First-principles data

Within HISS, Sn1 Ti2 in I4/mmm is found to have a calculated band-gap energy of 0.00 eV.

Within revTPSS, Al2 Ga1 P2 Sb1 in Cm is found to have a calculated band-gap energy of 0.81 eV.

Within DFT-HSE06, Al2 Hf2 Ni3 Pd1 in P4̄m2 is found to have a calculated band-gap energy of 0.00 eV.

Al4 Ni1 Ru3 in Pmmm was studied in DFT-HSE06, where its calculated band-gap energy equals 0.00 eV.

Ag1 Au1 Ca2 Te6 Y2 in Amm2 (biaxial ε∥ = +1%, (001) plane) was studied in DFT-HSE06, where its calculated band-gap energy equals 1.38 eV.

Within DFT-PBEsol, WC-type molybdenum mononitride in P6̄m2 (under +2.4% shear between [112̄0] and [0001]) is found to have a calculated band-gap energy of 0.00 eV. As measured, unstrained MoN (P63mc) has a band gap of 0 eV (a metal, no gap).

P1 Sr2 in Pnnm was studied in DFT-HSE06, where its calculated band-gap energy equals 0.00 eV.

Within DFT-HSE06, tin diselenide in R3̄m (at 4.5 GPa) is found to have a calculated band-gap energy of 0.42 eV. In the lab, SnSe2 (1T layered hexagonal (trigonal), P-3m1) at ambient pressure shows a band gap of 1.21 eV (77.6 K, scanning tunneling spectroscopy).

RbNaZn2As2 in P4mm was studied in DFT-HSE06, where its calculated band-gap energy equals 0.77 eV.

Ag2CdGeSe2Te2 in C2 was studied in DFT-HSE06, where its calculated band-gap energy equals 0.73 eV.

barium stannate in R3̄c was studied in DD-r2SCANH, where its calculated band-gap energy equals 3.71 eV. When BaSnO3 (perovskite, Pm-3m) is measured, the band gap is 3.1 eV.

Within DFT-r2SCAN, As3 Mg4 Na1 in R3̄m is found to have a calculated band-gap energy of 1.46 eV.

aluminium sulfide in C2/m was studied in DD-RSH-CAM, where its calculated band-gap energy equals 4.08 eV. When Al2S3 (α, P61) is measured, the band gap is 4.1 eV (300 K).

Within DFT-HSE06, RbNaCdS2 in I-4m2 is found to have a calculated band-gap energy of 2.56 eV.

Within SOGGA, Ba2 Cl5 in Ibam is found to have a calculated band-gap energy of 0.00 eV.

Within sX-LDA, C3 Ge4 Sn5 in P3m1 is found to have a calculated band-gap energy of 0.00 eV.